Formula, Space group, Functional, Result, expt.
CsCl-type CsBr, "Pm3̄m, no. 221", RPBE, lattice constant a 4.578 Å, "a = 4.29 Å (cubic CsCl type, quoted experimental value)"
stannite Cu₂CdSnSe₄, -, vdW-DF2, lattice constant a 6.111 Å; lattice constant c 11.994 Å, a = 5.826 Å (tetragonal)
monoclinic CuF₂, -, r²SCAN, lattice constant a 3.327 Å; lattice constant b 4.548 Å; lattice constant c 5.317 Å; cell angle β 120.61 degrees, "a = 3.294, b = 4.568, c = 5.358 Å (4.2 K, neutron powder diffraction, on the paper's own axes)"
cubic RbBH4, F-43m, HSEsol, lattice constant a 6.871 Å, -
O18 Se5 Sr2 V3, "Pnma, no. 62", r2SCAN+D4, lattice constant a 16.649 Å; lattice constant b 10.631 Å; lattice constant c 9.028 Å, "a = 16.921, b = 10.644, c = 9.059 Å (293 K, diffraction, on the paper's own axes)"
C16 Zr2Ni, I4/mcm, GGA-PBEsol, lattice constant a 6.430 Å; lattice constant c 5.138 Å, "a = 6.483, c = 5.267 Å (CuAl2 (C16) type, 298 K)"
Nb1 O4 Sb1, "Pna2₁, no. 33", r²SCAN, lattice constant a 5.567 Å; lattice constant b 4.930 Å; lattice constant c 11.915 Å, "a = 5.557, b = 4.932, c = 11.795 Å (diffraction, on the paper's own axes)"
Ga1 Sb1, -, r²SCAN, lattice constant a 6.131 Å, a = 6.095 Å (298 K)
LuNiSi3, Cmmm, PBE0, lattice constant a 3.875 Å; lattice constant b 20.751 Å; lattice constant c 3.882 Å, -
Cl1 Fe1 O1, "Pmmn, no. 59", HSE, lattice constant a 3.312 Å; lattice constant b 3.776 Å; lattice constant c 8.853 Å, a = 3.79 Å (on the paper's own axes)
Cu2 Rb1 S4 V1, "Ama2, no. 40", PBE+U, lattice constant a 7.530 Å; lattice constant b 18.752 Å; lattice constant c 5.448 Å, "a = 7.382, b = 18.187, c = 5.413 Å (293 K, diffraction, on the paper's own axes)"
Ag2 O2 Pd1, "Immm, no. 71", r2SCAN+rVV10, lattice constant a 2.990 Å; lattice constant b 4.546 Å; lattice constant c 9.823 Å, "a = 3.008, b = 4.555, c = 9.898 Å (diffraction, on the paper's own axes)"
spherocobaltite (CoCO₃), -, BEEF-vdW, lattice constant a 4.723 Å; lattice constant c 15.194 Å, "a = 4.662, c = 14.963 Å (calcite type)"
Ba2 Ga1 Te5 Y1, "Cmc2₁, no. 36", LDA, lattice constant a 4.393 Å; lattice constant b 19.698 Å; lattice constant c 13.720 Å, "a = 4.441, b = 20.035, c = 14.053 Å (153 K, diffraction, on the paper's own axes)"
Br8 Nb3, "R3̄m, no. 166", optB86b-vdW, lattice constant a 7.077 Å; lattice constant c 38.816 Å, "a = 7.08, c = 38.975 Å (β)"
Li2Pd3B, P4332, revPBE+D3, lattice constant a 6.668 Å, "a = 6.7 Å (polycrystal, electron diffraction)"